Calculations on BaSr3Mg2Sb2As2 in Cm with HSE06 hybrid DFT yield a calculated band gap of 1.32 eV. Calculations on GeSn2 in P3m1 with GGA-PBEsol (remark: without LO-TO splitting) yield a highest zone-center phonon of 219 cm-1. With optB88-vdW, we obtain for Pb3Si11 in I-4m2 a density of states within about 0.4 eV of the Fermi level of 0.124 states/eV per atom. Calculations on Ca3SSe2 in P-3m1 with GGA-PBEsol yield a hole mass (harmonic mean over directions) of 0.421 m_e, a shear modulus (Hill average) of 36.85 GPa, a Young's modulus (Hill average) of 90.37 GPa, an elastic constant C11 of 101.4 GPa and an elastic constant C12 of 28.15 GPa. As measured, KO2Cl (Cmcm) has a volume of 18.07 Å³/atom (293 K, diffraction). With GGA-PBEsol, we obtain for KO2Cl in C2/c a volume of 20.7 Å³/atom. Calculations on WCdAl2 in I4/mmm with r2SCAN+SOC yield a volume of 16.2 Å³/atom. Calculations on ScCoIr2B2 in Cccm with LAK yield a calculated band gap of 0.00 eV. Calculations on HgZn3S2Se2 in Pm with AM05 (remark: doubtful: it includes the strain energy of another functional's geometry) yield a formation energy of -0.55 eV/atom. With GGA-PBEsol, we obtain for IrCu4Al5 in P4/m a formation energy of -0.36 eV/atom. With WC, we obtain for GeSi7 in P-43m (+2.4% [111] uniaxial strain) a calculated band gap of 0.22 eV. Calculations on Ge2SnN4 in R3m with GGA-PBEsol yield a shear modulus (Hill average) of 125.2 GPa, a Young's modulus (Hill average) of 312.1 GPa, an elastic constant C11 of 399.4 GPa, an elastic constant C12 of 125.0 GPa and an elastic constant C13 of 92.39 GPa. Calculations on strontium tellurate in R-3m with PBEsol+U (remark: without LO-TO splitting) yield a highest zone-center phonon of 691 cm-1. Calculations on BaSr5S2Se4 in C2/m with HISS yield a volume of 30.4 Å³/atom. Calculations on Cr4NiGaS8 in F-43m with DFT-LDA yield a density of states within about 0.4 eV of the Fermi level of 0.500 states/eV per atom, a spin polarisation near the Fermi level of 56.25 % and a largest spin moment on one atom of 2.761 μB. Calculations on HfWO5 in Amm2 with HISS (remark: doubtful) yield an electron effective mass of 0.33 m_e. With r2SCAN meta-GGA, we obtain for cesium lead tribromide in I4/mcm a formation energy of -1.61 eV/atom. Calculations on Ta2PtPd in Cmmm (+1.5% (001) biaxial strain, out-of-plane dimension fixed) with BEEF-vdW yield a density of states within about 0.2 eV of the Fermi level of 0.717 states/eV per atom, a mean Fermi velocity of 4.991 10⁵ m/s and a mean in-plane stress, positive in tension of 7.325 GPa. With PET-OMAD-S (machine-learned potential), we obtain for Ga4SnSb2Te in I-42m a volume of 28.9 Å³/atom. With rVV10, we obtain for SnWMoTe6 in Cm a formation energy of 0.02 eV/atom. Calculations on AuBiS2 in R-3m with SCAN+rVV10 yield a hole mass (harmonic mean over directions) of 0.523 m_e. Calculations on SrCo2In2 in I4/mmm (at the lattice parameters of SrIr2In2) with PBEsol+DMFT yield a largest lasting moment of a d shell in the paramagnet of 0.815 μB, a largest instantaneous moment of a d shell of 1.569 μB and a mass enhancement of the quasiparticles of 2.262. Calculations on Ti2MoIr in Fm-3m with PET-OMAD-S (machine-learned potential) (remark: without LO-TO splitting) yield a highest zone-center phonon of 262 cm-1. Calculations on Sc2As in P4/nmm with MACE-MPA-0 (machine-learned potential) yield an elastic constant C44 of 46.01 GPa, a Poisson's ratio (Hill average) of 0.249, a longitudinal speed of sound in a polycrystal of 5.769 km/s, a transverse speed of sound in a polycrystal of 3.334 km/s and an elastic Debye temperature of 406.8 K. With PET-OMat-S (machine-learned potential), we obtain for CaMg2P2 in P-3m1 (-2.4% [0001] uniaxial strain) an energy relative to the unstrained cell of 3.390 meV/atom and a uniaxial stress, positive in tension of -2.040 GPa.